- cubic AgCu2In (space group F-43m, #216), under 6 GPa: PET-MAD-S 1.6 (machine-learned potential) mean atomic volume 14.7 A^3/atom
- trigonal ordered Ge0.5Si0.5O2 (space group P321, #150), under 9 GPa: DFT (PBEsol) mean atomic volume 14.3 A^3/atom
- PtPdSe4 (space group P21/c): rev-vdW-DF2 mean atomic volume 22.3 A^3/atom
- monoclinic ordered In0.25Ga0.75As (space group Cc, #9): DFT (PBE) (remark: doubtful: the gap is so narrow that the bands may be crossed or inverted) calculated energy gap 0.12 eV; vs experiment: In0.25Ga0.75As (alloy, F-43m): band gap = 1.18 eV (film, strained on GaAs, optical measurement)
- hexagonal In2ScAlO6 (space group P-6m2, #187): HSE06 hybrid DFT calculated energy gap 3.90 eV
- trigonal BiNb2SbS4 (space group P-3m1, #164), +1% (0001) biaxial strain: DFT (PBEsol) (remark: doubtful) density of states within about 0.2 eV of the Fermi energy 0.231 states/eV per atom
- BiTe (space group Fm-3m), +1.5% biaxial strain in the (110) plane, other dimensions held: PET-OMAD-S (machine-learned potential) lowest q = 0 optical phonon frequency ν_opt (minus sign if imaginary) 95.09 cm^-1
- rhombohedral Sn5Si9 (space group R3m, #160): PET-OMAD-S (machine-learned potential) elastic stiffness constant C44 28.42 GPa
- orthorhombic ordered Hf0.4Zr0.2Ti0.4N (space group Imm2, #44), +1.6% (100) biaxial strain: r2SCAN meta-GGA mean atomic volume 11.2 A^3/atom
- wurtzite gallium monophosphide: BLYP elastic stiffness constant C33 155.0 GPa, elastic stiffness constant C44 40.83 GPa, ν (Hill average) 0.198, empirically estimated Vickers hardness 7.374 GPa, isotropic aggregate V_P 5.840 km s⁻¹, speed of sound (shear waves, polycrystal) 3.583 km s⁻¹; vs experiment: GaP (F-43m): Poisson's ratio = 0.31 (single crystal), Knoop hardness = 8.24 GPa, longitudinal speed of sound = 6.33 km/s, transverse speed of sound = 3.75 km/s
- Eu4PdZn12 (space group Im-3m): PBE+U magnetic moment per atom 1.74 μB/atom
- cubic ordered Nb0.5Ta0.5Mo (space group Fm-3m, #225): DFT (PBEsol) ρ 11.88 g/cm³, average nearest-neighbor distance 2.765 Å, lattice parameter a 6.385 Å, Ta-site bond length averaged over the 8 nearest neighbours 2.765 Å